formula	space group	case	method	remark	calculated electronic band gap [eV]	observed
As2SeTe2	R-3m	fixed Sc2SeTe2 cell	HSE06	-	0.8	unstrained As2SeTe2 (amorphous): optical gap = 1.2 eV (absorption gap extrapolated to 0 K)
Pb7S5Se2	R-3m	-	LDA	-	0.4	-
WTa2Al8	C2/m	-3% uniaxial strain along [001], other dimensions held	OFR2	-	0.0	-
ZnNbF6	Fm-3m	-1.5% equibiaxial strain in (001)	r2SCAN	-	0.0	-
cadmium metaborate	I4/m	fixed MgB2O4 cell	PBEsol	-	2.8	-
MoRu2Ni	P4/mmm	-	AM05	-	0.0	-
Ag7Al	Fmmm	-	PBEsol	-	0.0	-
ZrHf2N	P4/nmm	-	PBEsol	-	0.0	-
Mn2AlB2 MAB phase	Cmmm	-	HSE06	-	0.0	band gap = 0 eV (metallic, no gap)
C5H4N2O3Se2	P-1	at 6 GPa	revPBE0	-	3.3	-
SnPbGe4Si10	Amm2	+1.5% equibiaxial strain in (010), other strain components zero	GW (G0W0@r2SCAN)	-	0.8	-
Pd2PtZn2O8	C2/m	-	TASK	-	1.3	-
La4Tl2O	I4/mmm	-	LDA	-	0.0	-
stannite-type Cu2CdSiTe4	-	-	PBEsol+D3(BJ)	-	0.5	-
TaMnCoAl	F-43m	+2.4% equibiaxial strain in (110)	HSE06	-	1.2	-
Ga2B2P3Sb	R3m	-	r2SCAN	-	0.8	-
Mo2SnS2Se4	P3m1	-	rVV10	-	0.0	-
SnSb2Te4	R-3m	uniaxial strain ∥ [1-100]: +1.5%	HSE06	-	0.5	-
TaW2Pt	Fm-3m	-	HSE06	-	0.0	-
Ga4AlP2As3	Imm2	+2.4% equibiaxial strain in (010)	LDA	-	0.6	-
Rb2SrCdAs2	P-4m2	-	WC	-	0.4	-
MnCu5	Amm2	-	r2SCAN	not the ground state	0.0	-
La5ZnPb3	P63/mcm	-	HSE12	-	0.0	-
AlAsSSe3	P1	uniaxial strain ∥ [010]: -0.8%	HISS	-	2.4	-